First-principles data

RuIr₂Co₂, (0001)-oriented slab, roughly 10 angstroms thick, using the ordered phase's crystallographic axes, outermost iridium atoms replaced by silver / BEEF-vdW / WF: 4.81 eV
Sr2ScCuO6 in Fm-3m / DFT-PBEsol / incompressibility: 142 GPa
Hf₂Zr₂S₅Te₃ in Pm, freestanding sheet, 2 monolayers / r²SCAN+D3(BJ) / density of states within about 0.2 eV of the Fermi energy: 0.103 states/eV per atom
Pt₄NiAg in P4/mmm / EAM (force field) / modulus of rigidity (Hill average): 54.33 GPa / Young's modulus E in the Hill approximation: 149.2 GPa / elastic stiffness coefficient c11: 331.0 GPa / elastic stiffness coefficient c12: 159.3 GPa / elastic stiffness coefficient c13: 171.8 GPa / elastic stiffness coefficient c33: 189.7 GPa
SrLaCuSe₃(010) in P2₁/m, 10.3 Å thick layer / DFT-r2SCAN / electron affinity: 3.56 eV
CdHg₂SeTe₂ in Imm2 / HISS+SOC (remark: doubtful: the gap is so narrow that the bands may be inverted) / m_h* (harmonic average over directions): 0.063 mₑ
VPdTe4, Fe substituting for V in a sheet, 1 in 6 / DFT-r2SCAN (remark: doubtful) / WF: 4.76 eV
RhMnSe4 in P2/m / DFT-HSE06 / net magnetic moment μ: 0.43 Bohr magnetons per atom
Ca₃MgS₂O₂ in Cmmm / DFT-PBEsol / E_form: -2.17 eV atom⁻¹
K₂Ag₂ZrS₄ in C2 / AM05 / calculated width of the largest electronic gap close to E_F: 2.089 eV / calculated energy gap between occupied and unoccupied states: 2.089 eV
Y2Rh3Cu in R-3m, neutral Rh vacancy, 24-atom cell / r²SCAN+rVV10 / density of states within about 0.4 eV of the Fermi energy: 0.677 states/eV per atom
chalcopyrite copper aluminum diselenide, Sb_Se center, substituted fraction x = 1/16 / DFT-PBEsol / calculated width of the largest electronic gap close to E_F: 0.703 eV / calculated energy gap between occupied and unoccupied states: 0.000 eV [observed: undoped CuAlSe2 (I-42d): band gap = 2.61 eV (diffuse reflectance)]
Fe₃Pd₅ in Cmmm / DFT-PBEsol / density of states within about 0.4 eV of the Fermi energy: 0.864 states/eV per atom / spin polarisation near the Fermi level: -58.59 % / largest single-site spin moment (m_max): 3.055 Bohr magnetons / MCA energy (positive for easy-axis anisotropy): 0.026 meV atom⁻¹ / volumetric magnetocrystalline anisotropy K_mc (positive for easy axis, negative for easy plane): 0.305 MJ/m³ / orbital part of the moment on the most strongly magnetic element: 0.059 Bohr magnetons
Hf₆InN(11-20) in R-3, 12.6 Å thick layer / DFT-HSE06 / calculated band gap: 0.00 eV
LaSc3Zn4 in P4/mmm, neutral La interstitial, 32-atom cell / DFT-PBEsol / density of states within about 0.4 eV of the Fermi energy: 0.883 states/eV per atom
Ni5CuAl4 in P4/mmm, (110) surface, 8.1 Å film / DFT-r2SCAN / specific surface energy: 1.79 J/m2
Sr₄Ru₂CoNiSi₄ in I-42m / DFT-HSE06 / incompressibility: 39 GPa
Sc₄RhGa₃(110) in P4/mmm, 7.0 Å thick layer / r²SCAN+SOC / WF: 3.96 eV
MnNi₅P in P4/mmm, neutral Niᵢ center, 28-site supercell, all Δμ = 0 relative to the elemental phases / r²SCAN+rVV10 (remark: doubtful) / E_form: 0.98 eV
NaLaSe₂(11-20) in R-3m, 13.0 Å thick layer / sX-LDA (remark: doubtful: it includes the strain energy of another functional's geometry) / specific surface energy: 0.79 J/m2
FeIr8 in I4/mmm, (110) surface, 11.4 Å film / PBEsol+DMFT / calculated band gap: 0.00 eV
ScAuSi(11-20) in P-6m2, 4.2 Å thick layer / r²SCAN+rVV10 / WF: 4.49 eV
Y₆C₂PS₃(010) in C2/m, 11.3 Å thick layer / vdW-DF2 / density of states within about 0.2 eV of the Fermi energy: 0.495 states/eV per atom
SrAg₂GaS₄ in I-42m / DFT-r2SCAN / unit-cell parameter a: 6.811 Å / cell length c: 7.505 Å / ρ_calc: 4.782 g/cm³ / average nearest-neighbor distance: 2.447 Å / minimum nearest-neighbour distance: 2.282 Å